Compound & Space group & Case & Method & Remark & Result & lab value \\
\hline
Ga6PAs4Sb & P3m1 & - & PET-OMAD-S (machine-learned potential) & - & mean atomic volume 23.2 Å³/atom & - \\
Si$_{3}$Sn & P-4m2, No. 115 & at 2 GPa & PET-MAD-S 1.6 (machine-learned potential) & without LO-TO splitting & highest Γ-point phonon frequency 476 1/cm & - \\
NbSiAs & P4/nmm & -3% biaxial strain in the (110) plane & SG4 & - & mean atomic volume 15.0 Å³/atom & unstrained NbSiAs (P4/nmm): volume 16.04 Å³/atom (diffraction) \\
HfN$_{4}$TaV$_{2}$ & Pmm2, No. 25 & on the lattice of TaNbV2N4 & r2SCAN meta-GGA & - & N(E) within ~0.2 eV of E$_{F}$ 0.510 states/eV per atom & - \\